[HSE06 hybrid DFT] GeTiO3, sheet: theoretical Eg^dir = 3.191 eV
[DFT (PBEsol)] Pb2ZrHfO6 (space group I4mm): hole conductivity effective mass (directional harmonic mean) = 0.558 m₀
[DFT-LDA] chalcopyrite magnesium silicon phosphide: V/N = 20.4 Å³ per atom; vs measured: volume = 20.65 Å³/atom (diffraction)
[PBE+D3(BJ)] CdHgCl2Br2 (space group P21/m), ordering with P21/m symmetry, 0% of pairs unlike: formation energy from the elements = -0.92 eV per atom
[DFT (PBE)] Ge2ZrNbO6 (space group Amm2): formation energy from the elements = -2.07 eV per atom
[DFT (PBE)] Pb2CdSeTe2 (space group P-3m1) (remark: doubtful: the gap is so narrow that the bands may be inverted): electron effective mass = 0.19 m₀
[DFT (PBE)] fergusonite yttrium niobate (remark: doubtful: it includes the strain energy of another functional's geometry): formation energy from the elements = -3.16 eV per atom
[PBE+D3(BJ)] W3S5Se (space group Cm): theoretical Eg^dir = 1.218 eV